DFT results

We ran r²SCAN on CaO (calcium oxide) [Pm$\bar{3}$m, #221] and found that its high-frequency dielectric constant ε$_∞$ is 4.13, its ε$_{ionic}$ is 47.6, its optical refractive index is 2.03, its birefringence Δn is 0.000, its reflectance in the transparent region below the gap is 0.116 and its α$_e$ is 2.98 Å³ per formula unit. In experiments on CaO (Fm-3m), the electronic permittivity is 3.28 (square of refractive index) and the refractive index is 1.837 (at 600 nm).
When Ti$_3$SnO$_7$ [P2$_1$/m, #11] is calculated with r²SCAN (remark: has imaginary modes), the high-frequency dielectric constant ε$_∞$ is 6.27, the optical refractive index is 2.50, the birefringence Δn is 0.098, the reflectance in the transparent region below the gap is 0.184, the α$_e$ is 20.1 Å³ per formula unit and the max. polar LO freq. is 926 1/cm.
We ran r²SCAN on Ba$_2$YO$_3$F [P4/nmm, #129] and found that its high-frequency dielectric constant ε$_∞$ is 3.47, its optical refractive index is 1.86, its birefringence Δn is 0.023, its reflectance in the transparent region below the gap is 0.091, its α$_e$ is 14.0 Å³ per formula unit and its max. polar LO freq. is 617 1/cm.
We ran r2SCAN and r2SCAN+rVV10 on WO2Cl2 [Pmc21] and found that its high-frequency dielectric constant ε$_∞$ is 3.50, its ε$_{ionic}$ is 2.98, its optical refractive index is 1.87, its birefringence Δn is 0.158, its reflectance in the transparent region below the gap is 0.092 and its α$_e$ is 12.8 Å³ per formula unit.